With PBEsol, we obtain for Ti<sub>2</sub>Ni<sub>2</sub>GeSi (P2<sub>1</sub>/m) (+0.5% biaxial strain parallel to (010)) a calculated energy band gap of 0.00 eV.
With GFN1-xTB (tight binding), we obtain for PbSi7C4Ge4 (P3m1) a calculated energy band gap of 0.00 eV.
With PBE, we obtain for TiTaMo<sub>4</sub> (P2/m) (+0.75% biaxial strain parallel to (001)) a calculated energy band gap of 0.00 eV.
Calculations on Mg<sub>2</sub>ZrTiO<sub>6</sub> (Amm2) with PBEsol yield a calculated energy band gap of 3.00 eV.
With LDA, we obtain for CdSe (F-43m) (lattice parameters set to CdS values) a calculated energy band gap of 0.65 eV. In the lab, unstrained CdSe (zincblende, F-43m) shows a band gap of 1.7 eV (300 K).
With SCAN, we obtain for rock-salt HfN (Fm-3m) (+3% biaxial strain parallel to (001)) a calculated energy band gap of 0.00 eV. In the lab, unstrained HfN (Fm-3m) shows a band gap of 0 eV (a metal, no gap).
Calculations on Al<sub>3</sub>As<sub>2</sub>Sb (I-4m2) (uniaxial [001] strain of -1.5%) with r²SCAN+D3(BJ) yield a calculated energy band gap of 1.50 eV.
Calculations on Hf<sub>3</sub>ZrSe<sub>8</sub> (P2/m) with HSE06@PBE yield a calculated energy band gap of 0.92 eV.
With r2SCAN, we obtain for Sc3GaN4 (P4/mmm) (+3.6% shear strain between [100] and [001]) a calculated energy band gap of 0.55 eV.
With PBE, we obtain for HfZrN<sub>2</sub> (P-6m2) (+2.25% biaxial strain parallel to (10-10)) a calculated energy band gap of 0.00 eV.
With PBEsol+D3, we obtain for Sb<sub>2</sub>Te<sub>3</sub> (R-3m) (-1% biaxial strain parallel to (0001)) a calculated energy band gap of 0.00 eV. When unstrained Sb2Te3 (rhombohedral, R-3m) is measured, the band gap is 0.3 eV.
Calculations on Li2AuCl3 (P-3m1) with HSE06 yield a calculated energy band gap of 2.92 eV.
Calculations on YSc4N5 (I4/m) with r²SCAN+rVV10 yield a calculated energy band gap of 0.42 eV.
Calculations on MnCoPtNi5 (Pmmm) (-1.5% biaxial strain in the (001) plane) with PBE yield a calculated energy band gap of 0.00 eV.
With PBEsol, we obtain for Mg<sub>4</sub>S<sub>3</sub>Te (Pm) (uniaxial [010] strain of +1.5%) a calculated energy band gap of 2.09 eV.
With r2SCAN, we obtain for In<sub>2</sub>GaAlO<sub>6</sub> (R3) a calculated energy band gap of 2.54 eV.
Calculations on RuCoH<sub>3</sub> (Cmcm) with optB86b-vdW yield a calculated energy band gap of 0.00 eV.
Calculations on CdCoF<sub>4</sub> (Cmmm) (AFM stacking of FM (110) layers) with HSE03 (remark: doubtful: the run may have ended in a false, metastable or unconverged electronic or spin state) yield a calculated energy band gap of 3.17 eV.
Calculations on Ti<sub>2</sub>PN (P4/mmm) (at 12 GPa) with SCAN yield a calculated energy band gap of 0.00 eV.
Calculations on Ni<sub>5</sub>CuAl<sub>6</sub> (Cmmm) (under +3.6% shear between [001] and [100]) with LDA yield a calculated energy band gap of 0.00 eV.
With PBEsol, we obtain for Ge<sub>8</sub>SSe<sub>7</sub> (Pm) (under +3.6% shear between [010] and [100]) a calculated energy band gap of 0.60 eV.
With LDA, we obtain for BaSrNb<sub>2</sub>O<sub>6</sub> (R-3m) (lattice parameters set to BaSrTi<sub>2</sub>O<sub>6</sub> values) a calculated energy band gap of 0.00 eV.
With r2SCAN, we obtain for ThCo<sub>2</sub> (Fd-3m) a calculated energy band gap of 0.00 eV.
Calculations on LiTaO<sub>3</sub> (Cmcm) with PBE+U yield a calculated energy band gap of 3.73 eV. As measured, LiTaO3 (R3c) has a band gap of 4.7 eV.